Simulation summary

At the GW (G0W0 from PBE) level, strontium tin oxide [Pm-3m] (under 10 GPa) shows a theoretical band gap of 3.88 eV. As measured, SrSnO3 (Pnma) at ambient pressure has an optical gap of 4.1 eV (roughly, an indirect gap, at an unstated temperature). According to hybrid DFT (HSE06), a 2D slab of SnSc2Te4 has a theoretical band gap of 1.00 eV. According to DFT-PBE, CaFBr [P4/nmm] (using the CaFCl cell parameters) has a theoretical band gap of 4.80 eV. According to DFT-PBEsol, AgInCuSn [Pm] (-2% strain applied along the [001] axis) has a theoretical band gap of 0.00 eV. According to GW (G0W0 from PBE), rock-salt lead monoselenide [Fm-3m] has a theoretical band gap of 0.78 eV. In experiments on it, the band gap is 0.27 eV (halite). According to PBE0@PBE, Cd5ZnS6 [R3] (-3% biaxial strain in the (0001) plane) has a theoretical band gap of 2.89 eV. According to r2SCAN0, Rb2Mg8YLuSb8 [C2/m] (+2% biaxial strain in the (001) plane) has a theoretical band gap of 1.79 eV. According to B3LYP, InAlS3 [Cm] (-2% strain applied along the [010] axis) has a theoretical band gap of 2.15 eV. According to HSE06@PBE, K2Ge2Si2O7 [P-3m1] has a theoretical band gap of 4.60 eV. According to hybrid DFT (HSE06), LiBeP [P4/nmm] (under biaxial strain of +1% in the (001) plane) has a theoretical band gap of 1.84 eV. At the PBE+D3(BJ) level, CdHg2Zn2S5 [Imm2] (under biaxial strain of -1.5% in the (010) plane) shows a theoretical band gap of 0.58 eV. At the HSE06@PBE level, α-elemental boron (+0.75% strain applied along the [1-100] axis) shows a theoretical band gap of 2.10 eV. Experiment gives unstrained B (phase not stated) a band gap of 1.6 eV.